compound  space group  system  theory  remark  result  experimental value
rock-salt LiCl  Fm$\bar{3}$m, no. 225  -  revPBE  -  V/N 18.0 Å3/atom  volume 17.00 Å³/atom (diffraction)
CuAu-ordered InGaP2  P-4m2  -  PBE  -  computed band gap E$_{g}$ 0.76 eV  Ga0.5In0.5P (alloy, F-43m): band gap 1.9 eV (298 K, direct, random alloy (disordered Ga/In))
NiCoMoTi  F$\bar{4}$3m, no. 216  with the lattice vectors of TiMoCoAl  PBE  -  ⟨d$_{NN}$⟩ 2.661 Å; mean bond length between the Ni site and its 8 nearest neighbours 2.661 Å  -
Pb2SSe  P4/nmm  -  SevenNet-l3i5 (machine-learned potential)  -  formation energy -0.55 eV atom⁻¹  -
CoNiSi4  R-3m  -  LDA (VWN)  -  average DOS within approximately ±0.2 eV of the Fermi level 0.181 states/eV per atom  -
rock-salt HfN  -  -  PBEsol  -  transverse elastic wave velocity in the polycrystal 3.473 km/s; Debye temperature Θ$_{D}$ from the average sound velocity 511.7 K  Debye temperature 421 K (calorimetric)
Mg3Sb2  P-3m1  -1.6% uniaxial strain along [0001]  LDA (VWN)  -  computed band gap E$_{g}$ 0.00 eV  unstrained Mg3Sb2 (P-3m1): band gap 0.8 eV
Fe$_{3}$Mn  P4/mmm, no. 123  -  r²SCAN  doubtful  formation energy 0.11 eV atom⁻¹  -